Computed values

In the lab, unstrained BAs (zinc blende, F-43m) shows a highest zone-centre phonon of 698 cm⁻¹ (single crystal, 294 K, Raman spectroscopy). Calculations on cubic BAs [F-43m] (-3% uniaxial strain along [001]) with GFN1-xTB (tight binding) (remark: without LO-TO splitting) yield a highest Γ-point phonon frequency of 716 1/cm.
With r2SCAN, we obtain for In3Al2As3Sb2 [R3m] (+3% biaxial strain in the (10-10) plane) (remark: without LO-TO splitting) a highest Γ-point phonon frequency of 338 1/cm.
Calculations on SrNbNO2 [P4mm] with PBEsol (remark: without LO-TO splitting) yield a highest Γ-point phonon frequency of 782 1/cm.
With PBEsol, we obtain for Mg4Te3O [P-43m] (remark: without LO-TO splitting) a highest Γ-point phonon frequency of 394 1/cm.
Calculations on VW [Fd-3m] with PET-OMAD-S (machine-learned potential) (remark: without LO-TO splitting) yield a highest Γ-point phonon frequency of 288 1/cm.
Calculations on In5Al2P7 [R3m] with PBEsol (remark: without LO-TO splitting) yield a highest Γ-point phonon frequency of 444 1/cm.
With PET-OMAD-S (machine-learned potential), we obtain for MgAgIn [F-43m] (remark: without LO-TO splitting) a highest Γ-point phonon frequency of 196 1/cm.
With PET-OMAD-S (machine-learned potential), we obtain for HfSH2 [R3m] (remark: without LO-TO splitting) a highest Γ-point phonon frequency of 1428 1/cm.
With LDA, we obtain for LiSr4B3N6 [Im-3m] (remark: without LO-TO splitting) a highest Γ-point phonon frequency of 1709 1/cm.
Calculations on Ta2Mo2S7Se [P3m1] with rVV10 (remark: without LO-TO splitting) yield a highest Γ-point phonon frequency of 373 1/cm.
With r2SCAN, we obtain for BaSiF6 [Fm-3m] (remark: without LO-TO splitting) a highest Γ-point phonon frequency of 707 1/cm.
Calculations on D022 NbPd3 (-1.5% biaxial strain in the (110) plane) with r2SCAN (remark: without LO-TO splitting) yield a highest Γ-point phonon frequency of 227 1/cm.